First-principles data

According to rigid-ion Morse (force field), t-O2Zr ((100) plane strained biaxially by -1%) has a volume of 10.9 A^3/atom. As measured, unstrained O2Zr (P42/nmc) has a volume of 11.13 Å³/atom (diffraction).

According to DFT-PBEsol, Pt3S4Se4 (R3) has an E_form of -0.20 eV atom⁻¹.